Simulation summary

Si2Ge3C3 (R3m) | revPBE | V/N: 14 Å³/atom
Pd3Zn (P63/mmc), (0001) surface, 4.5 Å film | DFT-LDA (remark: doubtful: it includes the strain energy of another functional's geometry) | surface formation energy: 1.7 J m⁻²
Bi3SbTe6 (P1), neutral tellurium vacancy (site 2 of 6), 30 atoms per supercell, pure elements as reference | DFT-LDA (remark: doubtful: it includes the strain energy of another functional's geometry) | ΔEf: 2.0 eV
ZnSiSb2 (R3m), (11-20) surface, 4.3 Å film | GGA-PBEsol | calculated direct band gap: 0.739 eV
ordered Sn0.25Si0.75 (11-20) (R3m), 8.1-Å-thick slab passivated with hydrogen | RPBE | EA: 3.4 eV
Zn6S4SeTe (P3m1) | HSEsol | calculated maximum gap around the Fermi energy: 1.130 eV | calculated occupied-unoccupied gap: 1.130 eV
skippenite (Bi2Se2Te) (R-3m), isolated sheet, 3-layer | LDA (VWN) | me*: 0.08 m_e
ordered Mg0.5Hg0.25Zn0.25Se (Cm) | GGA-PBEsol | directionally averaged hole effective mass (harmonic mean): 0.358 m_e | VRH shear modulus G: 16.34 GPa | E_Hill: 44.35 GPa
FeTi2S4 (001) (C2/m), film thickness 5.1 Å | GGA-PBEsol | surface formation energy: 1.6 J m⁻²
Cs2PdPt2S4 (C2/m) | GGA-PBEsol (remark: doubtful) | εs: 10
alpha-WP2 | GGA-PBEsol | cell parameter a: 8.455 Å | lattice parameter b: 3.147 Å | unit-cell parameter c: 7.450 Å | theoretical density: 9.437 g/cm3 | mean nearest-neighbour distance: 2.377 Å | lattice angle β of the conventional cell: 119.2 ° [experiment: a = 8.49, b = 3.162, c = 7.456 Å (alpha, monoclinic OsGe2-type, single crystal, single-crystal X-ray diffraction, on the paper's own axes), density 9.3 g/cm³ (α)]
InAl2As3 (P3m1), neutral lithium at an interstitial site, 24 atoms per supercell, pure elements as reference | MACE-MPA-0+D3(BJ) (machine-learned potential) | ΔEf: -0.5 eV